orthorhombic W2CrCN2 (Amm2)
functional: PET-OMat-S (machine-learned potential)
incompressibility: 320 GPa

gold (Au)
functional: r2SCAN meta-GGA
incompressibility: 155 GPa
observed: bulk modulus 167 GPa (fcc, ultrasonic)

rhombohedral Pb7Sn2Si (R3m)
functional: DFT (PBE)
incompressibility: 29 GPa

B1 cadmium oxide
functional: DFT (PBEsol)
incompressibility: 146 GPa
observed: bulk modulus 148 GPa (halite, static compression)